DFT results

According to r2SCAN, Mg3Mn3Se4Te2 (#156) (on the lattice of Mg3Zn3Se4Te2) (remark: without LO-TO splitting) has a top optical phonon of 326 cm⁻¹. At the GFN1-xTB (tight binding) level, TlAl3P4 (#156) (remark: without LO-TO splitting) shows a top optical phonon of 413 cm⁻¹. At the PET-OMat-S+D3(BJ) (machine-learned potential) level, ordered CdCl1.5Br0.5 (#25) (remark: without LO-TO splitting) shows a top optical phonon of 236 cm⁻¹. At the PBEsol level, SrCaBi2O6 (#146) (-2.25% biaxial strain in the (10-10) plane, other dimensions held) (remark: without LO-TO splitting) shows a top optical phonon of 625 cm⁻¹. According to MACE-MPA-0 (machine-learned potential), FeCoNi2 (#123) (remark: without LO-TO splitting) has a top optical phonon of 260 cm⁻¹. According to PBEsol, Cu2ZnSiSSe3 (Cm) (+1.6% biaxial strain in the (001) plane) (remark: without LO-TO splitting) has a top optical phonon of 440 cm⁻¹. At the HSE06 level, Al4PAsSb2 (#160) (+1.2% shear strain between [1-100] and [11-20]) (remark: without LO-TO splitting) shows a top optical phonon of 428 cm⁻¹. According to r2SCAN, As3AlN3Sb (#8) (remark: without LO-TO splitting) has a top optical phonon of 795 cm⁻¹. According to r2SCAN, MoAu5 (Cmmm) (remark: not the ground state; without LO-TO splitting) has a top optical phonon of 165 cm⁻¹. At the PBEsol level, Mg2C3 (#12) (+1.2% uniaxial strain along [001]) (remark: without LO-TO splitting) shows a top optical phonon of 1719 cm⁻¹. According to PET-OMat-S (machine-learned potential), Cd2OSe (I-42d) (remark: without LO-TO splitting) has a top optical phonon of 393 cm⁻¹. According to PBEsol, SrGa4O7 (#15) (+1.6% uniaxial strain along [001], other dimensions held) (remark: without LO-TO splitting) has a top optical phonon of 793 cm⁻¹. According to MACE-MPA-0 (machine-learned potential), TaBiO5 (P4/n) (remark: without LO-TO splitting) has a top optical phonon of 679 cm⁻¹. At the PBEsol level, CsRb2InI6 (#146) (remark: without LO-TO splitting) shows a top optical phonon of 131 cm⁻¹. According to optPBE-vdW, C2HgN2S2 (#12) (at 1.5 GPa) (remark: without LO-TO splitting) has a top optical phonon of 2102 cm⁻¹. Experiment gives C2HgN2S2 (C2/m) at ambient pressure a highest zone-centre phonon of 2112 cm⁻¹ (Raman spectroscopy). According to r2SCAN, In2AlN2As (#156) (remark: without LO-TO splitting) has a top optical phonon of 731 cm⁻¹.